DFT results

In the lab, unstrained CoMnSi (Pnma) shows a volume of 12.34 Å³/atom (diffraction). When orthorhombic CoMnSi (space group Pnma) (+3% isotropic strain within the (001) plane) is calculated with PBEsol, the average volume per atom is 11.9 Å³ per atom. We ran PET-MAD-S 1.6 (machine-learned potential) on BiLiSr (space group P$\bar{6}$m2) and found that its average volume per atom is 30.3 Å³ per atom. We ran HSE06 on HgCu$_{2}$SiS$_{2}$TeSe (space group P1) and found that its average volume per atom is 22.3 Å³ per atom. When SnCdZn$_{5}$O$_{8}$ (space group Immm) is calculated with PBEsol+D3(BJ), the average volume per atom is 10.9 Å³ per atom.